DFT results

mBJ gives ordered Sn0.375Ge0.125Si0.5C in R3m a hole effective mass (harmonic mean over directions) of 0.469 m0.

DFT (PBEsol) gives Cd2ZrTiO6 in R3 a V/N of 12 Å³ per atom.

DFT (PBEsol) gives the ordered Sc0.5Al0.5N(010) surface in Cm (10.2 Å slab) an E_vac − E_VBM of 4.0 eV.

HSE06@PBE predicts that a sheet of ordered Hf0.25Zr0.75Se2 in P-3m1 (1L) has an EA of 4.7 eV.

DFT (PBE) predicts that Mn substituting for Zn in CdZnTe2 in P3m1 (1 in 9) has a calculated maximum bandgap in the neighbourhood of the Fermi energy of 0.623 eV and a calculated gap between the highest occupied and lowest unoccupied levels of 0.623 eV.

EAM (force field) predicts that the B2 CoFe(110) surface (12.1 Å slab) has an E_surf of 1.8 J/m2.

Stillinger-Weber (force field) gives the Cd2S3Zn(100) surface in C2 (12.0 Å slab) an E_surf of 1.0 J/m2.

BLYP predicts that the CdLi4P2(11-20) surface in R-3m (4.4 Å slab) has an EA of 1.9 eV.

PET-OMAD-S+D3(BJ) (machine-learned potential) gives the orthorhombic strontium tin oxide(001) surface in Pnma (11.6 Å slab) an E_surf of 1.6 J/m2.

DFT (PBEsol) predicts that the (100) surface plane of chromium(III) tantalate (CrTaO4) in Pmn2_1 (6.1 Å slab) has a maximum site-projected spin moment of 2.177 μ_B.

r2SCAN meta-GGA predicts that the NbSe4V(001) surface in P2_1/c (11.5 Å slab) (remark: doubtful) has a vacuum work function of 5.2 eV.

DFT (PBE) predicts that the (11-20) surface of CaAl2Ge2 in P-3m1 (8.4 Å film) has a mean nearest-neighbour distance of 2.631 angstrom, an extent of the slab's atomic coordinates along the surface normal of 6.758 angstrom and a minimum atomic pair distance r_min of 2.513 angstrom.

DFT (PBE) gives the CaEu(11-20) surface in P-6m2 (9.7 Å slab) a mean nearest-neighbour distance of 3.862 angstrom, an extent of the slab's atomic coordinates along the surface normal of 8.104 angstrom and a minimum atomic pair distance r_min of 3.843 angstrom.

DFT (PBE) gives ClCs2I5Sn in I4mm a V/N of 47 Å³ per atom.

As measured, MgO (Fm-3m) has a volume of 9.33 Å³/atom (diffraction). rigid-ion Morse (force field) predicts that wurtzite magnesium monoxide has a V/N of 12 Å³ per atom.

SCAN predicts that ordered GeTe0.25Se0.75 in R3m has a hole effective mass (harmonic mean over directions) of 0.270 m0.

Experiment gives PbSeO3 (P21/m) a formation enthalpy of -537.6 kJ/mol (monoclinic, 298 K). SevenNet-l3i5 (machine-learned potential) gives molybdomenite (lead(II) selenite) a formation energy per atom of -1.0 eV atom⁻¹.

r2SCAN+D3(BJ) predicts that a Bi-on-Sn substitution (BiSn) (site 1 of 2) in ordered KSn0.5Ge0.5Sb in P3m1 (1 out of 8) (remark: doubtful: it includes the strain energy of another functional's geometry) has a substitution energy E_sub of 0.7 eV.

DFT-LDA predicts that a Ga-on-Sn substitution (GaSn) (next to 2 C and 2 Ge) in CGe2Si2Sn in P1 (1 out of 6) (remark: doubtful: it includes the strain energy of another functional's geometry) has a substitution energy E_sub of -0.7 eV.

PBE+D3(BJ) predicts that As substituting for Se (next to 2 Sn and 1 Zr) in ZrSnS2Se2 in Pm (1 in 8) has a calculated gap between the highest occupied and lowest unoccupied levels of 0.000 eV.

DFT (PBE) gives the C2SiTi(10-10) surface in P6_3mc (8.4 Å slab) (remark: doubtful: it includes the strain energy of another functional's geometry) an E_surf of 1.9 J/m2.

DFT-LDA predicts that a Bi-on-Ge substitution (BiGe) in ordered Ge0.5Si0.5O2 in Cmmm (1 out of 4) (remark: doubtful: it includes the strain energy of another functional's geometry) has a substitution energy E_sub of 5.4 eV.

AM05 gives a sheet of ordered W0.5Mo0.5Te2 in Cm (2-layer) (remark: doubtful) an EA of 3.8 eV.

PET-OMAD-S+D3(BJ) (machine-learned potential) gives the MgS2SeZn2(11-20) surface in P3m1 (5.9 Å slab) an E_surf of 0.8 J/m2.